{"formula": "zinc-blende CdS", "sg": "F-43m", "case": "at 2 GPa", "observed": "CdS (hawleyite, F-43m) at ambient pressure: refractive index 2.5 (at 589 nm); CdS (zincblende, F-43m) at ambient pressure: electronic permittivity 5.27", "xc": "DFT (PBEsol)", "remark": "doubtful", "mean high-frequency relative permittivity": 6.385, "orientationally averaged refractive index in the long-wavelength limit": 2.527}
{"formula": "Ba2ZrSnO6", "sg": "Fm-3m, cubic", "case": "shear strain of +2.4% between the [001] and [110] directions", "xc": "DFT (PBEsol)", "mean high-frequency relative permittivity": 4.684, "orientationally averaged refractive index in the long-wavelength limit": 2.164}
{"formula": "AgI", "sg": "F-43m, cubic", "case": "biaxial ε∥ = -3%, (001) plane", "observed": "unstrained AgI (sphalerite, F-43m): refractive index 2.22 (at 589 nm); unstrained AgI (zinc blende, F-43m): electronic permittivity 4.72", "xc": "DFT (PBE)", "remark": "doubtful", "mean high-frequency relative permittivity": 5.182, "orientationally averaged refractive index in the long-wavelength limit": 2.276}
{"formula": "SnO2", "sg": "Pbcn, orthorhombic", "case": "lattice fixed to that of TiO2", "observed": "unstrained SnO2 (P42/mnm): refractive index 2.1; unstrained SnO2 (rutile, P42/mnm): electronic permittivity 4", "xc": "DFT (PBEsol)", "mean high-frequency relative permittivity": 4.142, "orientationally averaged refractive index in the long-wavelength limit": 2.035}
{"formula": "LiF", "sg": "Fm-3m", "observed": "electronic permittivity 1.9 (table mostly at 300 K), refractive index 1.3943 (single crystal, at 589 nm)", "xc": "DFT-LDA", "mean high-frequency relative permittivity": 2.118, "orientationally averaged refractive index in the long-wavelength limit": 1.456, "ne − no": 0.000}
{"formula": "KTaO3", "sg": "Pm-3m", "case": "+3% uniaxial strain along [110]", "observed": "unstrained KTaO3 (Pm-3m): electronic permittivity 4.592, refractive index 2.14 (single crystal, long-wavelength electronic limit n_inf, extrapolated)", "xc": "DFT (PBEsol)", "mean high-frequency relative permittivity": 5.603, "orientationally averaged refractive index in the long-wavelength limit": 2.367}
{"formula": "wurtzite ZnSe", "sg": "P6_3mc, hexagonal", "observed": "ZnSe (F-43m): electronic permittivity 6, refractive index 2.62 (average index)", "xc": "DFT (PBE)", "remark": "doubtful", "mean high-frequency relative permittivity": 7.214, "orientationally averaged refractive index in the long-wavelength limit": 2.686}
{"formula": "InAlN2", "sg": "P3m1, trigonal", "xc": "DFT (PBE)", "remark": "doubtful", "mean high-frequency relative permittivity": 6.181, "orientationally averaged refractive index in the long-wavelength limit": 2.486}
{"formula": "SiAsCl", "sg": "Ima2, orthorhombic", "xc": "PBE+D3(BJ)", "remark": "doubtful", "mean high-frequency relative permittivity": 6.626, "orientationally averaged refractive index in the long-wavelength limit": 2.574}
{"formula": "LiH", "sg": "Fm-3m, cubic", "case": "-1% uniaxial strain parallel to [111]", "observed": "unstrained LiH (Fm-3m): electronic permittivity 3.6 (table mostly at 300 K)", "xc": "DFT (PBE)", "mean high-frequency relative permittivity": 4.404, "lowest optical phonon frequency at Γ (imaginary shown as negative) [cm^-1]": 596.5}
{"formula": "TiSiO4", "sg": "P-6m2, hexagonal", "case": "+0.5% uniaxial strain parallel to [11-20]", "xc": "DFT (PBE)", "mean high-frequency relative permittivity": 2.595, "orientationally averaged refractive index in the long-wavelength limit": 1.611}
{"formula": "zincblende AlSb", "observed": "electronic permittivity 10.24 (300 K), refractive index 3.2 (298 K)", "xc": "DFT-LDA", "mean high-frequency relative permittivity": 11.77, "orientationally averaged refractive index in the long-wavelength limit": 3.431, "ne − no": 0.000}
{"formula": "K5CuSb2", "sg": "R-3m, rhombohedral", "case": "biaxial ε∥ = +1.2%, (0001) plane", "xc": "DFT (PBEsol)", "remark": "doubtful", "mean high-frequency relative permittivity": 6.826, "orientationally averaged refractive index in the long-wavelength limit": 2.613}
{"formula": "wurtzite ZnO", "case": "+1% strain along [0001], no Poisson relaxation", "observed": "unstrained ZnO (wurtzite, P63mc): electronic permittivity 3.72 (low temperature)", "xc": "DFT (PBE)", "remark": "doubtful", "mean high-frequency relative permittivity": 5.753}
{"formula": "K3NbO8", "sg": "I-42m, tetragonal", "xc": "r2SCAN+D3(BJ)", "mean high-frequency relative permittivity": 2.664, "orientationally averaged refractive index in the long-wavelength limit": 1.632, "ne − no": 0.005}
{"formula": "GaAlN2", "sg": "P3m1, trigonal", "case": "biaxial ε∥ = +3%, (0001) plane", "observed": "Al0.5Ga0.5N (alloy, P63mc): electronic permittivity 4.4 (film, in the basal plane, infrared ellipsometry)", "xc": "r2SCAN meta-GGA", "mean high-frequency relative permittivity": 4.903, "orientationally averaged refractive index in the long-wavelength limit": 2.214, "ne − no": 0.000}
{"formula": "RbBr", "sg": "Pm-3m, cubic", "case": "biaxial ε∥ = +2%, (001) plane", "observed": "unstrained RbBr (Fm-3m): refractive index 1.532 (at 2000 nm); unstrained RbBr (NaCl structure, Fm-3m): electronic permittivity 2.33 (square of refractive index)", "xc": "DFT-LDA", "mean high-frequency relative permittivity": 3.118, "orientationally averaged refractive index in the long-wavelength limit": 1.766, "ne − no": -0.003}
{"formula": "zincblende MgTe", "xc": "DFT (PBEsol)", "mean high-frequency relative permittivity": 5.583}
{"formula": "CsCl-type LiBr", "observed": "LiBr (Fm-3m): electronic permittivity 3.16 (square of refractive index); LiBr (rocksalt, Fm-3m): refractive index 1.78 (single crystal)", "xc": "DFT-LDA", "mean high-frequency relative permittivity": 3.861, "orientationally averaged refractive index in the long-wavelength limit": 1.965, "ne − no": 0.000}
{"formula": "HfSiC2", "sg": "P3m1, trigonal", "xc": "DFT (PBEsol)", "remark": "doubtful", "mean high-frequency relative permittivity": 11.70, "orientationally averaged refractive index in the long-wavelength limit": 3.421}
{"formula": "NaPF6", "sg": "Fm-3m", "xc": "DFT (PBEsol)", "mean high-frequency relative permittivity": 1.679, "orientationally averaged refractive index in the long-wavelength limit": 1.296, "ne − no": 0.000}
{"formula": "BaCd2P2", "sg": "P-3m1, trigonal", "xc": "DFT (PBE)", "remark": "doubtful", "mean high-frequency relative permittivity": 12.78, "orientationally averaged refractive index in the long-wavelength limit": 3.575}
{"formula": "zincblende AlAs", "observed": "electronic permittivity 8.5", "xc": "DFT (PBE)", "mean high-frequency relative permittivity": 9.533}
{"formula": "Al4P2AsSb", "sg": "Pmm2, orthorhombic", "case": "external pressure of 6 GPa", "xc": "DFT (PBE)", "remark": "doubtful", "mean high-frequency relative permittivity": 9.416, "orientationally averaged refractive index in the long-wavelength limit": 3.069}
{"formula": "wurtzite SnC", "sg": "P63mc", "xc": "DFT (PBE)", "remark": "doubtful", "mean high-frequency relative permittivity": 10.15, "orientationally averaged refractive index in the long-wavelength limit": 3.185}
{"formula": "B4 MgO", "observed": "MgO (rocksalt, Fm-3m): electronic permittivity 2.95 (single crystal, 295 K, infrared reflectance)", "xc": "PBE+D3(BJ)", "mean high-frequency relative permittivity": 3.017}
{"formula": "2H-AlP", "case": "external pressure of 4 GPa", "observed": "AlP (F-43m) at ambient pressure: electronic permittivity 7.54", "xc": "DFT (PBE)", "mean high-frequency relative permittivity": 8.137}
{"formula": "B1 LiCl", "case": "biaxial ε∥ = +2.4%, (110) plane", "observed": "unstrained LiCl (NaCl type, Fm-3m): electronic permittivity 2.7 (infrared reflectivity oscillator fit); unstrained LiCl (rocksalt, Fm-3m): refractive index 1.66 (single crystal)", "xc": "PBE+D2", "mean high-frequency relative permittivity": 2.971, "orientationally averaged refractive index in the long-wavelength limit": 1.724}
{"formula": "Al4PAs3", "sg": "Pmm2, orthorhombic", "xc": "DFT (PBEsol)", "remark": "doubtful", "mean high-frequency relative permittivity": 9.266, "orientationally averaged refractive index in the long-wavelength limit": 3.044}
{"formula": "Pb2AlNbO6", "sg": "P4/mmm, tetragonal", "xc": "DFT (PBE)", "remark": "doubtful", "mean high-frequency relative permittivity": 7.029}
{"formula": "La2GeSiO7", "sg": "Cm, monoclinic", "xc": "r2SCAN+D3(BJ)-ATM", "mean high-frequency relative permittivity": 3.267, "orientationally averaged refractive index in the long-wavelength limit": 1.807}
{"formula": "zincblende CdTe", "sg": "F-43m, cubic", "observed": "electronic permittivity 7.2 (cubic)", "xc": "DFT (PBEsol)", "remark": "doubtful", "mean high-frequency relative permittivity": 9.388}